{"compound": "NbTaGe2", "space_group": "P4/mmm", "method": "LDA", "remark": "doubtful: it includes the strain energy of another functional's geometry", "formation energy [eV per atom]": 0.0}
{"compound": "K2Te", "space_group": "Fm-3m", "method": "PBE+D3", "average high-frequency dielectric constant": 3.478, "isotropically averaged refractive index n(λ → ∞)": 1.865, "signed birefringence (nε − nω)": 0.000}
{"compound": "W3Mo3Co7", "space_group": "R3m", "system": "+3% uniaxial strain along [0001], other dimensions held", "method": "PET-OMat-S (machine-learned potential)", "energy difference ΔE with respect to the unstrained lattice [meV atom⁻¹]": 14.79, "uniaxial tensile stress (negative in compression) [GPa]": 11.90}
{"compound": "Zr2HfNb2N5", "space_group": "R3m", "method": "PBEsol", "remark": "doubtful", "DOS near EF (about ±0.2 eV) [states/eV per atom]": 0.313}
{"compound": "MnSe", "space_group": "P63/mmc", "method": "PBEsol", "softest optical mode frequency at q = 0 (negative if unstable) [cm-1]": 97.31}
{"compound": "h-BN", "space_group": "P63/mmc", "system": "-0.5% biaxial strain in the (0001) plane", "method": "rev-vdW-DF2", "remark": "without LO-TO splitting", "highest phonon wavenumber at q = 0 (without LO–TO splitting) [cm-1]": 1374, "experiment": "unstrained BN (hexagonal layered (h-BN), P63/mmc): highest zone-centre phonon 1365 cm⁻¹ (powder, Raman spectroscopy)"}
{"compound": "CoPd2Si6", "space_group": "Immm", "method": "MACE-MPA-0 (machine-learned potential)", "G_VRH [GPa]": 19.10, "Young's modulus (Voigt–Reuss–Hill average) [GPa]": 54.86}
{"compound": "Au2In", "space_group": "P63/mmc", "method": "PBEsol", "DOS near EF (about ±0.2 eV) [states/eV per atom]": 0.248}
{"compound": "RuNi2Si6", "space_group": "P-3m1", "method": "LAK", "DOS near EF (about ±0.2 eV) [states/eV per atom]": 0.231}
{"compound": "body-centered tetragonal In", "method": "r2SCAN+rVV10", "average volume per atom [Å3/atom]": 26, "experiment": "volume 25.49 Å³/atom (diffraction)"}
{"compound": "diamond (C)", "system": "-1.5% biaxial strain in the (001) plane, other dimensions held", "method": "GFN1-xTB (tight binding)", "hole conductivity effective mass (directional harmonic mean) [m_e]": 0.413, "energy difference ΔE with respect to the unstrained lattice [meV atom⁻¹]": 10.73, "avg. in-plane stress (+ = tension) [GPa]": -21.21, "experiment": "unstrained C (diamond, Fd-3m): hole mass 1.1 m_e (300 K)"}
{"compound": "HMnSe2", "space_group": "Cmcm", "method": "LDA", "average volume per atom [Å3/atom]": 17}